ordered CaHf0.5Zr0.5O3 (space group P4/mmm)
functional: MACE-MPA-0 (machine-learned potential)
remark: without LO-TO splitting
highest-frequency Γ mode without LO–TO splitting: 828 cm⁻¹

scheelite-type NaO4I (space group I41/a), -3% biaxial strain in the (001) plane
functional: PBE
strain energy per atom: 5.214 meV/atom
avg. in-plane stress (+ = tension): -1.787 GPa

WMoS4, sheet
functional: PBE
remark: doubtful: the gap is so narrow that the bands may be crossed or inverted
calculated bandgap energy: 0.0 eV

Ru2RhNi (space group P2/m), at 5 GPa
functional: PBEsol
lattice parameter a: 4.492 Å
unit cell dimension b: 2.625 Å
lattice parameter c: 4.516 Å
mass per unit volume: 12.02 g/cm³
mean nearest-neighbor separation: 2.601 Å
⟨dNN⟩ (Rh site, 12-fold coordination): 2.610 Å

Al, started as fcc
functional: revPBE+D3(BJ)
volume per atom: 15 Å³ per atom
expt.: volume = 16.41 Å³/atom (diffraction)

AgInI2, sheet, +0.8% uniaxial strain along a shortest lattice vector
functional: PBE
remark: doubtful
directionally averaged hole effective mass (harmonic mean): 0.854 m0

Ni4SiGe3 (space group Pm), -0.8% biaxial strain in the (100) plane
functional: PET-OMAD-S (machine-learned potential)
strain energy per atom: 0.760 meV/atom
avg. in-plane stress (+ = tension): -1.204 GPa

ordered GaP0.4As0.4Sb0.2 (space group Imm2), on the lattice of Al5P2As2Sb
functional: PBEsol
calculated minimum direct band gap: 0.359 eV

ordered MnSe0.5Te0.5 (space group P-6m2), -2.4% biaxial strain in the (0001) plane
functional: PBEsol
net spin moment: 0.0 μB per atom

NaCuH2S2 (space group C2)
functional: PBEsol
volume per atom: 19 Å³ per atom

PbFe2ZrO6 (space group R3)
functional: PBEsol
calculated minimum direct band gap: 0.923 eV

ordered KO3Br0.5Cl0.5 (space group Cm)
functional: PBE0@PBE
calculated minimum direct band gap: 6.116 eV